We ran HSE06 on ferruccite (NaBF4) (Cmcm) and found that its cell volume per atom is 12.3 A^3/atom. When it is measured, the volume is 12.11 Å³/atom (diffraction).